{"compound": "Si₃Ge₂Sn", "space_group": "I-4m2", "system": "(100) facet, 4.0 Å thick hydrogen-passivated film", "method": "r2SCAN+SOC", "remark": "doubtful: it includes the strain energy of another functional's geometry", "E_surf with the bulk solid and H₂ molecules as reference states [J m⁻²]": 0.231}
{"compound": "Tl2Cu2ZrS4", "space_group": "C2/m", "method": "DFT-PBEsol", "bulk modulus [GPa]": 53}
{"compound": "In₅Ga₂As₇", "space_group": "P1", "system": "neutral Ga-on-In antisite defect (Ga_In) (site 5 of 5), 28-atom supercell, elemental reference states", "method": "DFT (LDA)", "E_form [eV]": -0.18}
{"compound": "Hf3Au2CuAl3", "space_group": "P31m", "method": "DFT (LDA)", "density of electronic states g(E) within roughly 0.4 eV on either side of the Fermi level [states/eV per atom]": 0.490}
{"compound": "LaPtGe2", "space_group": "Cmcm", "method": "DFT (r2SCAN)", "crystal density [g cm⁻³]": 9.400, "mean nearest-neighbour distance [Å]": 2.691, "a [Å]": 4.426, "b [Å]": 17.26, "c-axis lattice parameter [Å]": 4.433, "Ge–neighbour distance averaged over the 3 closest atoms [Å]": 2.524, "measured": "a = 4.377, b = 17.186, c = 4.394 Å (X-ray diffraction, on the paper's own axes)"}
{"compound": "NiC₂N₂S₂", "space_group": "C2/m", "system": "neutral interstitial C (Cᵢ), periodic cell with 42 atoms", "method": "DFT (LDA)", "total magnetic moment per cell [μ_B]": 9.964, "maximum spin magnetic moment on a single atom [μ_B]": 1.240}
{"compound": "SrMgAgAl₂", "space_group": "Imm2", "system": "neutral Mg-on-Sr antisite defect (Mg_Sr), periodic cell with 25 atoms", "method": "DFT-PBEsol", "density of electronic states g(E) within roughly 0.4 eV on either side of the Fermi level [states/eV per atom]": 0.473}
{"compound": "AgCu₂", "space_group": "Fd-3m", "system": "neutral Ag-site vacancy (V_Ag), supercell of 24 atoms, under silver-rich conditions", "method": "DFT-PBEsol", "E_form [eV]": 1.58}
{"compound": "Ga₇Te₁₀", "space_group": "R32", "system": "Cu substituting for Te (Cu_Te) (site 1 of 5), substitution level 1/20", "method": "PET-OMat-S (machine-learned potential)", "substitution energy [eV]": 2.55}
{"compound": "Ca₂ScPd₄Ge₃", "space_group": "P-4m2", "system": "neutral Ge-on-Pd antisite defect (Ge_Pd) (site 1 of 3), 30-atom supercell, elemental reference states", "method": "DFT-PBEsol", "E_form [eV]": 0.92}
{"compound": "Ti₂ZnAl₃", "space_group": "P6₃/mmc", "system": "(10-10) facet, 8.9 Å thin film", "method": "hybrid DFT (HSE06)", "work function [eV]": 4.20}
{"compound": "Y₆Au₅Sn", "space_group": "Cmmm", "method": "r2SCAN+D3(BJ)", "volume [Å^3/atom]": 23.3}